Computed values

1. intermetallic CaMnCo10 (P6/mmm): PET-OMat-S (machine-learned potential) shear modulus (Hill average) 52.54 GPa, Young's modulus (Hill average) 139.2 GPa, elastic constant C11 189.7 GPa, elastic constant C12 93.42 GPa, elastic constant C13 93.36 GPa, elastic constant C33 265.4 GPa
2. Nb3ZrCN3 (Pm), +2.4% biaxial strain in the (001) plane, other dimensions held: PBEsol mean distance to the nearest neighbour 2.225 Å, shortest distance from Zr to its first shell of neighbours 2.278 Å, longest distance from Zr to its first shell of neighbours 2.324 Å
3. calcium lanthanum iron oxide CaLa2FeO6 (R-3): PET-OMat-S (machine-learned potential) volume 13.4 Å³/atom
4. epsilon-InSe, -2.4% biaxial strain in the (0001) plane, other dimensions held: PET-OMAD-S+D3(BJ) (machine-learned potential) energy relative to the unstrained cell 9.788 meV/atom, mean in-plane stress, positive in tension -2.535 GPa
5. ordered Hf0.5Ti0.5WSi2 (Pm): PBEsol density of states within about 0.2 eV of the Fermi level 0.345 states/eV per atom
6. Sb2SeTe2, free-standing 2D crystal, -1.5% biaxial strain in its plane: PBE+D3(BJ) (remark: doubtful) electron affinity 3.86 eV
7. lead zirconium oxide PbZrO3 (Pm-3m), on the lattice of PbTiO3: PBE lowest optical phonon at the zone centre (negative if imaginary) -179.3 cm⁻¹
8. silver scandium platinum oxide AgScPt3O8 (R3m): PBEsol formation energy -1.06 eV/atom
9. dhcp Al (P63/mmc), started as P63/mmc: EAM (force field) shear modulus (Hill average) 25.16 GPa, Young's modulus (Hill average) 67.61 GPa, energy relative to the fcc structure 16.14 meV/atom [experiment: Al (Fm-3m): Young's modulus = 70 GPa (bulk); Al (fcc, Fm-3m): shear modulus = 26 GPa]
10. ordered In0.6Al0.4As0.2Sb0.8 (R3m): PBEsol volume 31.1 Å³/atom
11. lead hafnium ruthenium oxide Pb2HfRuO6 (Fm-3m), +2.25% uniaxial strain along [110], other dimensions held: PBEsol mean distance to the nearest neighbour 2.140 Å, shortest distance from Ru to its first shell of neighbours 1.964 Å, longest distance from Ru to its first shell of neighbours 1.984 Å
12. sphalerite ZnSe, +2.4% uniaxial strain along [110]: GLLB-SC hole mass (harmonic mean over directions) 0.274 m_e [experiment: unstrained ZnSe (zincblende, F-43m): hole mass = 0.6 m_e (300 K)]
13. ordered CoHg0.5Cd0.5 (Fm-3m): AM05 (remark: not the ground state) magnetic moment 0.00 μB/atom
14. copper selenide CuSe (Fm-3m): r²SCAN volume 16.6 Å³/atom [experiment: CuSe (P63/mmc): volume = 19.31 Å³/atom (diffraction)]
15. LiAgClBr (P4/mmm), +1.2% biaxial strain in the (100) plane: PBE+D3 volume 21.5 Å³/atom
16. TaWMoAs3 (P-6m2): PET-OMAD-S (machine-learned potential) lowest optical phonon at the zone centre (negative if imaginary) 56.30 cm⁻¹
17. ordered Mg0.5Zn0.5O (R-3m), -2% biaxial strain in the (0001) plane: PET-OMat-S (machine-learned potential) energy relative to the unstrained cell 8.653 meV/atom, mean in-plane stress, positive in tension -7.197 GPa
18. nickel platinum silicide Ni3PtSi4 (Pm), +6.75% shear strain between [100] and [010]: r2SCAN+rVV10 density of states within about 0.2 eV of the Fermi level 0.288 states/eV per atom
19. ordered W0.5Mo0.5Si2 (P2), +2% biaxial strain in the (001) plane, other dimensions held: PBEsol energy relative to the unstrained cell 17.95 meV/atom, mean in-plane stress, positive in tension 10.44 GPa
20. scandium zinc aluminum oxide ScZnAlO4 (R3m), -3.6% biaxial strain in the (0001) plane, other dimensions held: PW91 calculated band gap 3.71 eV
21. ordered Sn0.2Si0.8 (Cm), +1% biaxial strain in the (010) plane: GLLB-SC hole mass (harmonic mean over directions) 0.203 m_e
22. lead bromide PbBr2 (Pnma), +1% uniaxial strain along [100]: HSE06@PBE calculated smallest direct gap 3.372 eV
23. CoPd (P4/mmm): WC magnetic moment 1.11 μB/atom [experiment: CoPd (alloy, Fm-3m): saturation moment per atom = 1.165 μB (magnetic induction)]
24. intermetallic Ba3Pb2 (P43212): LDA volume 38.0 Å³/atom